| Crystal | Space group | Case | observed | Method | Remark | Result |
|---|---|---|---|---|---|---|
| Li2PbRaSe4 | I-42m | - | - | MS0 | - | harmonic mean of the directional hole effective masses 0.887 mₑ |
| AgGa2Mg6 | P-62m | - | - | r²SCAN | - | E_form -0.1 eV per atom |
| Ag2BaGe2 | I4/mmm | [100] axis strained uniaxially by +0.8% | - | GGA-PBEsol | - | electronic DOS in a window of about ±0.2 eV centered on the Fermi energy 0.359 states/eV per atom; strain energy 0.349 meV atom⁻¹; uniaxial stress (+ tensile, − compressive) 0.750 GPa |
| HgNaPS4 | I-4 | - | - | r2SCAN+rVV10 | - | calculated smallest valence-to-conduction band gap at the same k-point 2.949 eV |
| Al3CoNi2 | P3m1 | - | - | HSE | - | average volume per atom 13 A^3/atom |
| Ag2InSbSe4 | Aem2 | - | - | r²SCAN | - | average volume per atom 28 A^3/atom |
| C22H18O2 | P-1 | - | - | rVV10 | doubtful | electron effective mass m* 7.23 mₑ |
| Pb4S2SeTe | R3m | R3m order with 10% unlike pairs | - | r²SCAN | - | electron effective mass m* 0.24 mₑ |
| brookite O2Ti | Pbca | - | band gap = 3.2 eV (brookite, direct) | LDA | - | calculated smallest valence-to-conduction band gap at the same k-point 2.139 eV |
| AlMn5Ti6 | Immm | - | - | MS-PBEl | - | electronic DOS in a window of about ±0.4 eV centered on the Fermi energy 0.943 states/eV per atom |
| ordered Al0.5Ga0.5B2 | Fmm2 | - | - | GGA-PBEsol | - | electronic DOS in a window of about ±0.4 eV centered on the Fermi energy 0.139 states/eV per atom; E − E(Immm ordering) -4.937 meV atom⁻¹ |
| Hg4MgTe6Zn | Cm | - | - | HSE | - | crystallographic density Dx 6.761 g/cm^3; mean nearest-neighbour (NN) spacing 2.755 Å; unit cell dimension a 7.927 Å; lattice parameter b 13.72 Å; lattice parameter c 7.927 Å; conventional unit cell angle β 109.2 degrees |
| BiCuO2 | Pma2 | - | - | rev-vdW-DF2 | - | average volume per atom 17 A^3/atom |
| GeNi3Pd3Si5 | P4mm | - | - | r2SCAN+rVV10 | - | electronic DOS in a window of about ±0.4 eV centered on the Fermi energy 0.276 states/eV per atom |
| C6H6N2O2Te | P-1 | - | - | HSE06+D3(BJ) | - | calculated smallest valence-to-conduction band gap at the same k-point 3.144 eV; harmonic mean of the directional hole effective masses 2.129 mₑ |
| Al2CrMnPt4 | P4mm | - | - | MS0 | - | magnetization M 0.0 μB/atom |
| MnNa2Se4Sn | I-4 | - | - | DD-PBE0 | - | largest on-site spin moment 4.320 μ_B; median energy of optical excitations 5.572 eV |
| Pt2S3Se3Sn | P3m1 | -2.4% (0001) biaxial strain, out-of-plane dimension fixed | - | HSE06+D3 | - | calculated smallest valence-to-conduction band gap at the same k-point 1.687 eV; harmonic mean of the directional hole effective masses 0.793 mₑ; strain energy 17.93 meV atom⁻¹; average in-plane stress (σxx + σyy)/2 (tensile > 0) -5.764 GPa |
| inverse perovskite InNSc3 | - | - | volume = 17.60 Å³/atom (diffraction) | r2SCAN-L | - | average volume per atom 18 A^3/atom |
| Cs2InCl5 | P4/mmm | - | - | GGA-PBEsol | - | lowest optical-branch frequency at the BZ center (negative for an imaginary mode) 36.89 cm-1 |
| GeMo3Si5 | C2 | - | - | r2SCAN+SOC | - | average volume per atom 14 A^3/atom |
| NbSbTi | P4/nmm | - | - | HSEsol+SOC | - | calculated E_gap 0.0 eV |
| PS3F | Pc | - | - | SOGGA11 | - | calculated smallest valence-to-conduction band gap at the same k-point 2.455 eV |
| MnAu2Sn | Fm-3m | - | - | GGA-PBEsol | - | average volume per atom 18 A^3/atom |